Simulation summary

## NaCl-type barium monotelluride
DFT-r2SCAN results
maximum phonon frequency at Γ (simulation cell): 100.7 1/cm

## Sr₂CaO₃ [P3̄m1]
DFT-HSE06 results
maximum phonon frequency at Γ (simulation cell): 480.7 1/cm

## BaAlBSnO6 [R3]
MACE-MPA-0 (machine-learned potential) results
maximum phonon frequency at Γ (simulation cell): 1060 1/cm

## CsNaMgO₂ [C2/c]
DFT-r2SCAN results
maximum phonon frequency at Γ (simulation cell): 545.2 1/cm

## Si3GeO8 [P1]
PET-OMat-S (machine-learned potential) results
maximum phonon frequency at Γ (simulation cell): 1142 1/cm
alloy formation enthalpy from the Ama2 parent compounds GeO₂ and SiO₂: 7.808 meV per atom

## Ba₄Ca₃ScSb₄ [I4̄2m]
DFT-HSE06 results
maximum phonon frequency at Γ (simulation cell): 212.7 1/cm

## HgPb₃S₄ [P4̄3m]
DFT (LDA) results
maximum phonon frequency at Γ (simulation cell): 270.7 1/cm

## rock salt yttrium monosulphide [Fm3̄m]
DFT-PBEsol results
maximum phonon frequency at Γ (simulation cell): 300.6 1/cm
ν (Hill average): 0.302
longitudinal wave speed cL in a polycrystal: 5.828 km/s
shear sound speed (polycrystalline): 3.102 km/s
elastic-constant Debye temperature TD: 378.2 K
measured: Poisson's ratio 0.284 (NaCl type, polycrystal), longitudinal speed of sound 5794 m/s (NaCl type, polycrystal), transverse speed of sound 3.181 km/s (single crystal, isotropic average of ultrasonic single-crystal elastic constants), Debye temperature 358 K (single crystal, calorimetric, low-temperature specific heat)